r2SCAN meta-GGA gives ZnCdTe2 (space group P-4m2, #115) (-3% uniaxial strain along [110]) a lattice constant a of 4.424 Å, a lattice constant c of 12.91 Å, a density of 5.697 g/cm³, a mean distance to the nearest neighbour of 2.719 Å, a shortest distance from Cd to its first shell of neighbours of 2.813 Å and a longest distance from Cd to its first shell of neighbours of 2.818 Å.
r2SCAN meta-GGA gives GaCoF6 (space group R-3, #148) (-0.75% uniaxial strain along [0001]) a lattice constant a of 4.941 Å, a lattice constant c of 13.13 Å, a density of 4.355 g/cm³, a mean distance to the nearest neighbour of 1.898 Å, a shortest distance from Ga to its first shell of neighbours of 1.896 Å and a longest distance from Ga to its first shell of neighbours of 1.896 Å.
DFT (PBEsol) predicts that V2AgO6 (space group P-1, #2) has a lattice constant a of 3.614 Å, a lattice constant b of 5.111 Å, a lattice constant c of 6.910 Å, a density of 4.252 g/cm³, a mean distance to the nearest neighbour of 1.758 Å and a shortest distance from O to its first shell of neighbours of 1.663 Å.
Experimentally, CdGeAs2 (I-42d) has a = 5.943 Å and a density of 5.6 g/cm³ (chalcopyrite, 298 K, crystalline). DFT (PBEsol) predicts that chalcopyrite CdGeAs2 has a lattice constant a of 5.939 Å, a lattice constant c of 11.33 Å, a density of 5.565 g/cm³ and a mean distance to the nearest neighbour of 2.493 Å.
DFT (PBEsol) predicts that CrCu2ZnN (space group P4/mmm) has a lattice constant a of 3.877 Å, a lattice constant c of 3.747 Å, a density of 7.618 g/cm³, a mean distance to the nearest neighbour of 2.064 Å, a shortest distance from Cr to its first shell of neighbours of 1.874 Å and a longest distance from Cr to its first shell of neighbours of 1.874 Å.
r2SCAN meta-GGA gives Hf6VSb2 (space group P-62m, #189) a lattice constant a of 7.669 Å, a lattice constant c of 3.713 Å, a density of 11.99 g/cm³, a mean distance to the nearest neighbour of 2.828 Å, a shortest distance from Hf to its first shell of neighbours of 2.626 Å and a longest distance from Hf to its first shell of neighbours of 3.713 Å.
Experimentally, K2CuC2O6 (Fdd2) has a = 11.425, b = 17.658, c = 6.154 Å (diffraction, on the paper's own axes) and a density of 2.79 g/cm³ (single crystal). r2SCAN meta-GGA predicts that K2CuC2O6 (space group Fdd2, #43) has a lattice constant a of 11.37 Å, a lattice constant b of 17.72 Å, a lattice constant c of 6.116 Å, a density of 2.823 g/cm³, a mean distance to the nearest neighbour of 1.595 Å and a shortest distance from O to its first shell of neighbours of 1.256 Å.
Measurements on CH4N2S (Pnma) find a = 7.657, b = 8.588, c = 5.485 Å (diffraction, on the paper's own axes). HSE06+D3 gives thiourea (CH4N2S) (space group Pnma, #62) (at 4 GPa) a lattice constant a of 6.725 Å, a lattice constant b of 8.027 Å, a lattice constant c of 5.229 Å, a density of 1.791 g/cm³, a mean distance to the nearest neighbour of 1.137 Å and a shortest distance from C to its first shell of neighbours of 1.324 Å.
When La2NiSb (Pnma) is measured, a = 8.256, b = 4.522, c = 11.955 Å (powder and single-crystal X-ray diffraction, on the paper's own axes). r2SCAN meta-GGA gives La2NiSb (space group Pnma) (-1% uniaxial strain along [001]) a lattice constant a of 8.297 Å, a lattice constant b of 4.604 Å, a lattice constant c of 11.62 Å, a density of 6.854 g/cm³, a mean distance to the nearest neighbour of 2.719 Å and a shortest distance from La to its first shell of neighbours of 2.670 Å.
HSE06 hybrid DFT predicts that InGaB2N4 (space group I-42m, #121) has a lattice constant a of 4.074 Å, a lattice constant c of 8.786 Å, a density of 5.971 g/cm³ and a mean distance to the nearest neighbour of 1.743 Å.
r2SCAN meta-GGA predicts that CdMgSe2 (space group P3m1, #156) has a lattice constant a of 4.279 Å, a lattice constant c of 27.80 Å, a density of 4.440 g/cm³, a mean distance to the nearest neighbour of 2.599 Å, a shortest distance from Mg to its first shell of neighbours of 2.574 Å and a longest distance from Mg to its first shell of neighbours of 2.591 Å.
When unstrained AgCd2GaSe4 (orthorhombic wurtzite superstructure) is measured, the density is 5.763 g/cm³ (calculated from lattice parameters). r2SCAN meta-GGA gives AgCd2GaSe4 (space group Cm, #8) (+1% biaxial strain in the (010) plane) a lattice constant a of 15.60 Å, a lattice constant b of 4.153 Å, a lattice constant c of 7.483 Å, a density of 5.479 g/cm³, a mean distance to the nearest neighbour of 2.518 Å and a shortest distance from Ga to its first shell of neighbours of 2.380 Å.
r2SCAN meta-GGA predicts that Zr2MnCu (space group P4/mmm) (P4/mmm order with 33% unlike pairs) has a lattice constant a of 3.224 Å, a lattice constant c of 6.425 Å, a density of 7.484 g/cm³ and a mean distance to the nearest neighbour of 2.767 Å.
When LaFeGe3 (I4mm) is measured, a = 4.368 Å (single crystal, 300 K, single-crystal X-ray diffraction). r2SCAN meta-GGA predicts that LaFeGe3 (space group I4mm) has a lattice constant a of 4.337 Å, a lattice constant c of 9.957 Å, a density of 7.318 g/cm³ and a mean distance to the nearest neighbour of 2.467 Å.
Experiment gives C12H12Br2Cl2CuN2 (P-1) a = 6.095, b = 7.472, c = 9.565 Å (single crystal, 111 K, single-crystal X-ray diffraction, on the paper's own axes). HSE06+D3 predicts that C12H12Br2Cl2CuN2 (space group P-1, #2) (+3% biaxial strain in the (001) plane) has a lattice constant a of 6.373 Å, a lattice constant b of 7.598 Å, a lattice constant c of 9.468 Å, a density of 2.014 g/cm³, a mean distance to the nearest neighbour of 1.293 Å and a shortest distance from H to its first shell of neighbours of 1.084 Å.
r2SCAN meta-GGA predicts that Y2Pt3PdAl2 (space group P3m1, #156) (-1.5% uniaxial strain along [0001]) has a lattice constant a of 4.335 Å, a lattice constant c of 9.115 Å, a density of 10.34 g/cm³, a mean distance to the nearest neighbour of 2.686 Å, a shortest distance from Pd to its first shell of neighbours of 2.632 Å and a longest distance from Pd to its first shell of neighbours of 3.047 Å.
r2SCAN meta-GGA predicts that Mg2IrZnO6 (space group R3, #146) has a lattice constant a of 5.131 Å, a lattice constant c of 13.75 Å, a density of 6.392 g/cm³, a mean distance to the nearest neighbour of 1.964 Å, a shortest distance from Ir to its first shell of neighbours of 1.931 Å and a longest distance from Ir to its first shell of neighbours of 1.969 Å.
DFT (PBEsol) predicts that Fe3Pt2Pd5 (space group P4/mmm) has a lattice constant a of 2.696 Å, a lattice constant c of 19.04 Å, a density of 13.07 g/cm³ and a mean distance to the nearest neighbour of 2.635 Å.
r2SCAN+D3(BJ) predicts that C18H14O2S2 (space group P-1, #2) (at 2 GPa) has a lattice constant a of 3.612 Å, a lattice constant b of 9.599 Å, a lattice constant c of 10.20 Å, a density of 1.649 g/cm³, a mean distance to the nearest neighbour of 1.164 Å and a shortest distance from S to its first shell of neighbours of 1.719 Å.
r2SCAN meta-GGA gives CaRhCoP2 (space group I-4m2, #119) a lattice constant a of 3.965 Å, a lattice constant c of 9.542 Å, a density of 5.841 g/cm³, a mean distance to the nearest neighbour of 2.463 Å, a shortest distance from Co to its first shell of neighbours of 2.317 Å and a longest distance from Co to its first shell of neighbours of 2.317 Å.
HSE06 hybrid DFT predicts that GaAl3SbAs3 (space group P3m1, #156) has a lattice constant a of 4.089 Å, a lattice constant c of 13.49 Å, a density of 4.226 g/cm³, a mean distance to the nearest neighbour of 2.487 Å, a shortest distance from As to its first shell of neighbours of 2.466 Å and a longest distance from As to its first shell of neighbours of 2.493 Å.
r2SCAN meta-GGA gives Cr4CoNiB4 (space group Pmmm, #47) (+1% biaxial strain in the (100) plane) a lattice constant a of 2.989 Å, a lattice constant b of 4.393 Å, a lattice constant c of 6.653 Å, a density of 7.009 g/cm³, a mean distance to the nearest neighbour of 1.967 Å and a shortest distance from Co to its first shell of neighbours of 1.994 Å.
r2SCAN meta-GGA gives Ba2ZrTiO6 (space group P4/mmm, #123) a lattice constant a of 4.120 Å, a lattice constant c of 8.170 Å, a density of 6.104 g/cm³ and a mean distance to the nearest neighbour of 2.182 Å.
DFT (PBEsol) gives LuFeNO (space group P4/mmm, #123) (spins parallel) a lattice constant a of 3.259 Å, a lattice constant c of 4.288 Å, a density of 9.508 g/cm³ and a mean distance to the nearest neighbour of 2.144 Å.